Simulation summary

revTPSS predicts that Mn2Co3Pd3 [#115] has a density of states within about 0.2 eV of the Fermi level of 0.907 states/eV per atom, a spin polarisation near the Fermi level of -51.97 % and a largest spin moment on one atom of 3.844 μB. PET-OMAD-S (machine-learned potential) predicts that C54 titanium disilicide (-2.4% uniaxial strain along [100]) has an energy relative to the unstrained cell of 7.661 meV/atom and a uniaxial stress, positive in tension of -7.604 GPa. PBEsol gives GaAlNP [P3m1] a formation energy of -0.41 eV/atom. PET-OMAD-S (machine-learned potential) gives rock-salt indium antimonide [#225] a volume of 27.4 Å³/atom. Experiment gives InSb (F-43m) a volume of 33.98 Å³/atom (diffraction). PBE predicts that Ti3WSi8 [#38] (-1% uniaxial strain along [100]) has a lattice constant a of 7.086 Å, a lattice constant b of 3.540 Å, a lattice constant c of 13.64 Å, a density of 5.361 g/cm³, a mean distance to the nearest neighbour of 2.491 Å and a shortest distance from Ti to its first shell of neighbours of 2.552 Å. GW (G0W0 from LDA) predicts that InAl2P2As [#156] has a computed band gap of 0.96 eV. vdW-DF-cx gives Ba4Zr3SnO12 [#123] (-2% biaxial strain in the (001) plane) a mean electron effective mass of 0.56 m_e. PBEsol predicts that IrCuAl2 [#186] (-2.4% uniaxial strain along [1-100]) has a volume of 14.3 Å³/atom.